We ran PBEsol on Ge substituting for N in CdCN2 (space group R-3m) (3.85% Ge) and found that its calculated max. energy gap near EF is 1.535 eV and its calculated energy gap between occupied and unoccupied states is 0.000 eV. When neutral Cd_i in Cs2CaCd2Te4 (space group C2/m) (36-atom cell) is calculated with PBEsol (remark: doubtful: it relaxed to a cell whose proportions differ from the given one's by over 8%), the calculated max. energy gap near EF is 0.943 eV and the calculated energy gap between occupied and unoccupied states is 0.943 eV. We ran HSE06 on Si_Ga (next to 2 As and 2 P) in InGa3PAs3 (space group Amm2) (1 in 12) and found that its calculated max. energy gap near EF is 0.592 eV and its calculated energy gap between occupied and unoccupied states is 0.000 eV. We ran HSE06 on Te_Br (site 2 of 2) in KTl2Br3 (space group C2/m) (1 in 15) and found that its calculated max. energy gap near EF is 2.206 eV, its calculated energy gap between occupied and unoccupied states is 0.991 eV, its total spin moment ms of the cell is 1 μB and its max. atomic spin moment ms is 0.467 μB. When vanadium substituting for tungsten in WMoS4 (space group Amm2) (16.7% V) is calculated with GFN1-xTB (tight binding) (remark: doubtful: it relaxed to a cell whose proportions differ from the given one's by over 8%), the calculated max. energy gap near EF is 0.719 eV and the calculated energy gap between occupied and unoccupied states is 0.000 eV. Experiment gives undoped WMoS4 (alloy, P63/mmc) a band gap of 1.4 eV (photoluminescence at ambient conditions). We ran PBE0-1/3+SOC on N_As (next to 4 In) in In3Ga2As2Sb3 (space group R3m) (1 in 8) and found that its calculated max. energy gap near EF is 0.740 eV and its calculated energy gap between occupied and unoccupied states is 0.740 eV. When a neutral O vacancy (site 3 of 8) in Mg3Al2GeO8 (space group Cm) (28-atom cell) is calculated with HSE06, the calculated max. energy gap near EF is 4.135 eV and the calculated energy gap between occupied and unoccupied states is 4.135 eV. When Cd_In in Ba2AuInO4 (space group P4/mmm) (1 in 4) is calculated with HISS (remark: doubtful), the calculated max. energy gap near EF is 1.993 eV, the total spin moment ms of the cell is 0.500 μB and the max. atomic spin moment ms is 0.096 μB. We ran HSE06 on KLaGeS4 (space group P21) and found that its calculated max. energy gap near EF is 3.521 eV and its calculated energy gap between occupied and unoccupied states is 3.521 eV. In experiments on KLaGeS4 (P21), the band gap is 3.34 eV. We ran SCAN+rVV10 on SiC (space group P3m1) and found that its calculated max. energy gap near EF is 2.083 eV and its calculated energy gap between occupied and unoccupied states is 2.083 eV. Measurements on SiC (4H, P63mc) find a band gap of 3.25 eV (indirect). When P_S in AgBiSF2 (space group Cmcm) (1 in 6) is calculated with r²SCAN, the calculated max. energy gap near EF is 1.157 eV and the calculated energy gap between occupied and unoccupied states is 0.802 eV. We ran HSE06 on neutral V_Te (4-fold site) in Cs2Te3 (space group Immm) (35-atom cell) and found that its calculated max. energy gap near EF is 1.594 eV and its max. atomic spin moment ms is 0.099 μB. We ran HSE06 on KInGe2O6 (space group C2/c) and found that its calculated max. energy gap near EF is 4.356 eV and its calculated energy gap between occupied and unoccupied states is 4.356 eV. When Cl substituting for F in Cs3TeO3F3 (space group R3) (1 in 9) is calculated with HSEsol, the calculated max. energy gap near EF is 4.448 eV and the calculated energy gap between occupied and unoccupied states is 4.448 eV. We ran PBEsol on N_O in inverse perovskite Ba3SiO (1 in 8) and found that its calculated max. energy gap near EF is 0.226 eV and its calculated energy gap between occupied and unoccupied states is 0.000 eV. In experiments on undoped Ba3SiO (orthorhombic inverse perovskite, Pnma), the band gap is 0.62 eV (ceramic, 300 K, diffuse reflectance). We ran r2SCAN0 on a neutral Ta vacancy in K3TaSeTe3 (space group R3m) (32-atom cell) and found that its calculated max. energy gap near EF is 1.838 eV, its calculated energy gap between occupied and unoccupied states is 1.838 eV, its total spin moment ms of the cell is 1 μB and its max. atomic spin moment ms is 0.149 μB. We ran r²SCAN on In_Ga (next to 4 Sb) in Ga4Al2AsSb5 (space group P1) (1 in 12) and found that its calculated max. energy gap near EF is 0.755 eV and its calculated energy gap between occupied and unoccupied states is 0.755 eV. When Cs2MnSnTe4 (space group P-1) is calculated with LDA, the calculated max. energy gap near EF is 0.651 eV and the calculated energy gap between occupied and unoccupied states is 0.651 eV. We ran MS0 on neutral Cu_i in CaLaCuTe3 (space group Cmcm) (36-atom cell) and found that its calculated max. energy gap near EF is 0.903 eV and its calculated energy gap between occupied and unoccupied states is 0.000 eV. We ran DD-RSH-CAM on neutral V_S in Cd2OS (space group Cmc21) (32-atom cell) and found that its calculated max. energy gap near EF is 1.992 eV and its calculated energy gap between occupied and unoccupied states is 1.992 eV. When neutral In_i in In2Al5P2As5 (space group Cm) (42-atom cell) is calculated with r2SCAN+D4, the calculated max. energy gap near EF is 0.768 eV and the calculated energy gap between occupied and unoccupied states is 0.000 eV. We ran rVV10 on Bi substituting for Te (next to 1 Hg and 3 Zn) in HgZnSTe (space group P2) (1 in 6) and found that its calculated max. energy gap near EF is 0.235 eV and its calculated energy gap between occupied and unoccupied states is 0.000 eV. When Se_O (site 1 of 4) in TiI2O7 (space group Cmc21) (1 in 28) is calculated with PBEsol, the calculated max. energy gap near EF is 1.338 eV and the calculated energy gap between occupied and unoccupied states is 1.338 eV. We ran HSE06 on As substituting for V in zircon-type ScVO4 (space group I41/amd) (1 in 8) and found that its calculated max. energy gap near EF is 4.411 eV and its calculated energy gap between occupied and unoccupied states is 4.411 eV. Experiment gives undoped ScVO4 (I41/amd) an optical gap of 3.49 eV (77 K, lowest band of the luminescence excitation spectrum).